DFT results

Crystal; Symmetry; Case; Theory; Result; expt.
Pb₂GeSiO₈; C2/m, No. 12; -; PBE; V/N 11.7 A^3/atom; -
ZrMoN2; P-6m2; (11-20) surface, 5.9 Å film; LDA; E_vac − EF 4.00 eV; -
Cu₂Ni; Fm-3m, No. 225; Al_Ni center, 1 in every 8 substituted; r²SCAN; "cell parameter a 5.442 Å; average distance from the impurity site to the 8 nearest atoms 2.413 Å; atomic volume change ΔΩ/Ω0 1.747 %"; -
tetragonal GeS₂; I-42d, No. 122; -; PET-OMAD-S (machine-learned potential); V/N 23.4 A^3/atom; volume 22.88 Å³/atom (diffraction)